compound & space group & case & experiment & theory & result \\
\hline
ZrTiSbP & P63mc & - & - & PBEsol + SOC & superconducting temperature at other mu star (0.10) 0.00 K; superconducting temperature at other mu star (0.16) 0.00 K \\
K2NaGaP2 & Ibam & - & - & r2SCAN+rVV10 & highest phonon frequency 322 cm-1; highest longitudinal phonon frequency at gamma 322 cm-1; mean phonon frequency 169 cm-1; Debye temperature of the mean phonon frequency 324 K; widest phonon gap 11 cm-1; zero point energy 31.4 meV/atom \\
MgGaAlTe2Se2 & P1 & at 300 K & - & r2SCAN+rVV10 & frequency below which heat is carried (50%) 35 cm-1; frequency below which heat is carried (90%) 77 cm-1 \\
TlBa2(OH)7 & C2/c & - & - & DFT (r2SCAN) & mean on site force constant (Tl) 239 N/m; mean on site force constant (Ba) 99 N/m; mean on site force constant (O) 320 N/m; mean on site force constant (H) 264 N/m \\
NaLiSe & Pnma & - & - & DFT (r2SCAN) & energy above hull 0.0 meV/atom; cohesive energy 3.09 eV/atom; density 3.09 g/cm³ \\
LaRhS3 & Pnma & - & - & DFT (r2SCAN) & mean longitudinal polar phonon 23 meV \\
CoMnAlO4 & P4122 & at 600 K & - & r2SCAN+U & cubic forces at classical thermal displacements percent of harmonic 21; four phonon percent of heat carrying phonons scattering 5; tunnelling percent of conductivity 14 \\
Ca5Te4S & Immm & - & - & r2SCAN+rVV10 & energy of formation -2.00 eV/atom \\
Y2RuO6 & P21/c & T = 600 K & - & DFT (r2SCAN) & frequency below which heat is carried in 100 nm grains (50%) 59 cm-1; frequency below which heat is carried in 100 nm grains (90%) 300 cm-1 \\
CsVMo2O8 & P-3m1 & - & volume = 18.45 Å³/atom (diffraction) & r2SCAN+U & volume 19.0 Å³/atom \\
U4FeGa12 & Im-3m & - & - & DFT (r2SCAN) & highest phonon frequency 249 cm-1; mean phonon frequency 139 cm-1; Debye temperature of the mean phonon frequency 266 K; widest phonon gap 55 cm-1; zero point energy 25.8 meV/atom; isochoric specific heat at 298 K 0.221 J/(g K) \\
ScSb3Te6 & R-3m & electrons & - & HSE06 + SOC & Seebeck coefficient at 600 K (doping 1e+18 per cm³) -598 μV/K; Seebeck coefficient at 600 K (doping 1e+19 per cm³) -402 μV/K; Seebeck coefficient at 600 K (doping 1e+20 per cm³) -214 μV/K; Seebeck coefficient at 600 K (doping 1e+21 per cm³) -78 μV/K \\